| Crystal | Space group | Case | experiment | Theory | Remark | Result |
|---|---|---|---|---|---|---|
| AlSiS | R-3m, #166 | (0001) in-plane biaxial strain of +0.75% | - | HLE17 | - | computed minimum direct energy gap 2.148 eV |
| In4P3Sb | Pmm2, #25 | - | - | mBEEF | doubtful: it includes the strain energy of another functional's geometry | formation energy -0.2 eV/atom |
| Co2Si | Fm-3m, #225 | (001) in-plane biaxial strain of +2% | unstrained Co2Si (Pnma): volume = 10.89 Å³/atom (diffraction) | GGA-PBEsol | - | average volume per atom 12 Å^3/atom |
| MgCu2GeSe4 | I-42m | +1.5% uniaxial strain along [001] | - | r²SCAN | - | softest optical mode frequency at q = 0 (negative if unstable) 61.26 cm⁻¹ |